Computed values

formula & symmetry & system & functional & remark & result & observed \\
\hline
Al2 As5 Ga2 In1 & I-4m2, no. 119 & +3% (001) biaxial strain, out-of-plane dimension fixed & r2SCAN+D3(BJ) & - & hole conductivity effective mass (directional harmonic mean) 0.129 m0 & - \\
As1 Ga2 P1 & Cm, no. 8 & [001] axis strained by +1.6%, remaining dimensions unchanged & DFT (PBEsol) & - & electron effective mass m* 0.13 m0 & - \\
Cd1 Mn1 Te2 & R3m, no. 160 & - & rSCAN & not the ground state & largest single-site spin moment (m_max) 4.338 Bohr magnetons & - \\
Ca1 La2 O6 Ti1 & P2_1/c, no. 14 & [010] axis strained uniaxially by +0.75% & DFT (PBEsol) & doubtful & hole conductivity effective mass (directional harmonic mean) 2.961 m0 & - \\
Ag2 Au1 Cu1 In12 & Pmm2, no. 25 & at 2 gigapascals & r2SCAN meta-GGA & - & lattice parameter along the a axis 4.634 Å; lattice parameter b 5.923 Å; cell parameter along the c axis 13.77 Å; D_calc 8.148 g/cm3; average distance from each atom to its closest neighbor 2.758 Å; distance from indium to the closest atom in its first coordination shell 2.627 Å & - \\
Al1 Ga1 Lu2 O6 & R3, no. 146 & - & DFT (PBEsol) & - & D_calc 8.045 g/cm3; average distance from each atom to its closest neighbor 1.979 Å; lattice parameter along the a axis 5.234 Å; cell parameter along the c axis 14.16 Å; average nearest-neighbor distance at the 6-coordinate Lu site 2.228 Å & - \\
ScInSi2O7 & C2 & +2% biaxial strain in the (010) plane, other dimensions held & DFT (PBE) & - & electron effective mass m* 0.52 m0 & - \\
8H-SiC & P63mc & - & DFT (PBE) & - & mean atomic volume 10.6 Å³ per atom & volume 10.34 Å³/atom (8-layer polytype, diffraction) \\